Comparing methods with experiment: lattice constant a

CeBiTe (P4/nmm): calculated: GGA-PBEsol 4.413 Å | lab: 4.459 Å (single crystal, 298 K, single-crystal X-ray diffraction)
stillwellite-type PbBPO5: calculated: HSE 6.942 Å; r²SCAN 6.921 Å | lab: 6.851 Å (diffraction)
pyrochlore Ca2Sb2O7: calculated: r²SCAN 10.34 Å | lab: 10.32 Å (pyrochlore)
Tl3SbS3 (R3m): calculated: r²SCAN 9.678 Å; GGA-PBE 9.788 Å; GGA-PBEsol 9.37 Å | lab: 9.519 Å (diffraction)
BaCu2GeS4 (P3121): calculated: r²SCAN 6.226 Å | lab: 6.209 Å (single crystal, 296 K, single-crystal X-ray diffraction)
Rb2ReF6 (P-3m1): calculated: GGA-PBE 6.156 Å; GGA-PBEsol 6.002 Å | lab: 5.993 Å (single crystal, 100 K, single-crystal X-ray diffraction); 6.01 Å (trigonal)
Na4UO5 (I4/m): calculated: GGA-PBEsol 7.553 Å; HSE 7.57 Å; r²SCAN 7.488 Å | lab: 7.549 Å (300 K, powder X-ray diffraction); 7.557 Å
TeI4 (I41/amd): calculated: LDA 16.38 Å; r²SCAN 17.37 Å; HSE 18.26 Å | lab: 16.12 Å (tetragonal, X-ray diffraction)
AgIn5Se8 (P-42m): calculated: r²SCAN 5.838 Å; GGA-PBEsol 5.785 Å | lab: 5.795 Å (polycrystal, powder X-ray diffraction); 5.773 Å (tetragonal P-42m, single crystal, 293 K, single-crystal XRD)
hcp Tc: calculated: GGA-PBE 2.75 Å; r²SCAN 2.736 Å; HSE 2.719 Å | lab: 2.74 Å (hcp, 298 K); 2.741 Å (hcp, 298 K)
α-Cs3Sb2Cl9 (P-3m1): calculated: GGA-PBE 7.81 Å; HSE 7.787 Å; r²SCAN 7.626 Å | lab: 7.633 Å
chalcopyrite CdGeAs2 (I-42d): calculated: GGA-PBEsol 5.943 Å; rVV10 6.093 Å; r²SCAN 5.984 Å | lab: 5.943 Å
Heusler Co2FeGe (Fm-3m): calculated: GGA-PBE 5.736 Å; LDA 5.579 Å; PBE0 5.715 Å | lab: 5.751 Å (polycrystal, XRD); 5.743 Å; 5.738 Å (Heusler)
Gd3S4 (I-43d): calculated: GGA-PBEsol 8.286 Å | lab: 8.37 Å (polycrystal, 295 K, powder X-ray diffraction)
Cs3CdBr5 (I4/mcm): calculated: r²SCAN 9.63 Å; HSE 9.781 Å | lab: 9.563 Å (diffraction)
L12 ZnPt3 (Pm-3m): calculated: GGA-PBE 3.928 Å; GGA-PBEsol 3.875 Å; LDA 3.844 Å | lab: 3.89 Å (L1_2, stable below about 800 C)